Calculated properties

| compound | symmetry | functional | volume [Å³/atom] | measured |
|---|---|---|---|---|
| Cr2Te3 | P-31c | r²SCAN | 25.7 | volume = 24.27 Å³/atom (diffraction) |
| Ir₃ScB₂ | P6/mmm, #191 | r²SCAN | 12.8 | - |